Computed values

## BiSb3SeTe5 (space group Cm), atomically thin sheet, 2-layer-thick film
r²SCAN+rVV10 results
ionization potential: 4.86 eV

## TaSSe (space group R3m), atomically thin sheet, 1-layer
LDA results
density of states within about 0.2 eV of the Fermi level: 0.818 states/eV per atom

## LiFeO2 (space group I41/amd), (001) surface, 4.1 Å film
PBEsol results
work function: 4.77 eV

## GaSb (space group Pa-3), (001) slab, 11.3 Å thick layer
vdW-DF-cx results
work function: 4.43 eV
experimental value: GaSb (zincblende, F-43m): work function 4.76 eV

## HfZrO4 (space group C2/m), sheet, 1 layer
PET-OMat-S+D3(BJ) (machine-learned potential) results
cleavage energy: 0.42 J/m²

## K4Na4AsPCl2 (space group Pm)
PET-OMat-S (machine-learned potential) results
bulk modulus: 8 GPa

## SnHfS4 (space group Imma), (110) slab, 5.2 Å thick layer
MACE-MPA-0 (machine-learned potential) results
surface energy: 0.37 J/m²

## Mg3STe2 (space group C2/m)
r²SCAN results
volume: 23.3 Å³ per atom

## Mo2WTa2 (space group Fmmm), (010) slab, 9.1 Å thick layer
PBE results
remark: doubtful: it includes the strain energy of another functional's geometry
surface energy: 2.73 J/m²

## Ni3Si (space group Pm-3m)
PBE results
lattice constant a: 3.506 Å
experimental value: a = 3.5 Å (L1_2)

## PbSiGe2 (space group Pmn21), (100) slab, 8.4 Å thick layer
PBE results
surface energy: 0.67 J/m²

## BaH2 (space group Pnma), (010) surface, 6.2 Å film
optB88-vdW results
ionization potential: 3.83 eV

## GeSiO4 (space group Pc), (010) slab, 15.3 Å thick layer
PBE0@PBE results
electron affinity: 4.22 eV

## ZnCaCs2Br6 (space group Fm-3m)
HSE06@PBE results
calculated band gap: 3.66 eV

## WRuO4 (space group Cmmm)
PW91 results
volume: 11.1 Å³ per atom

## rock-salt LiCl (space group Fm-3m)
PBEsol results
mean electronic relative permittivity: 3.082
long-wavelength refractive index (mean over directions): 1.756
birefringence (extraordinary less ordinary index): 0.000
experimental value: electronic permittivity 2.75 (optical), refractive index 1.662 (at 589.3 nm, immersion method)

## BiSr2Cs5Sb2 (space group I4mm), (100) slab, 12.0 Å thick layer
PET-OMAD-S (machine-learned potential) results
surface energy: 0.24 J/m²

## low quartz (SiO2), (0001) slab, 11.0 Å thick layer
r²SCAN results
electron affinity: 4.51 eV
experimental value: SiO2 (phase not stated): electron affinity 0.9 eV

## polar orthorhombic ZrO2
PBE results
lattice constant a: 5.309 Å
lattice constant b: 5.085 Å
lattice constant c: 5.114 Å
density: 5.928 g/cm³
mean distance to the nearest neighbour: 2.070 Å
shortest distance between two atoms: 2.040 Å
experimental value: a = 5.26, b = 5.068, c = 5.077 Å (diffraction, on the paper's own axes); ZrO2 (phase not stated): density 5.7 g/cm³ (298 K)

## beta-brass (ZnCu), (110) slab, 10.3 Å thick layer
PET-OMat-S (machine-learned potential) results
surface energy: 1.12 J/m²

## Al3GaAs3Sb (space group Cm)
LDA results
shortest distance between two atoms: 2.420 Å

## ZrSi4GeN8 (space group I-4)
PBE results
mean electron mass: 0.46 electron masses

## Sb2SeTe2 (space group R3m)
MACE-MPA-0+D3(BJ) (machine-learned potential) results
volume: 29.5 Å³ per atom
experimental value: Sb2SeTe2 (R-3m): volume 30.32 Å³/atom (302 K, diffraction)

## NbC (space group F-43m), (110) slab, 3.4 Å thick layer
PBE results
mean distance to the nearest neighbour: 2.010 Å
distance between the film's outermost nuclei: 1.737 Å
shortest distance between two atoms: 2.010 Å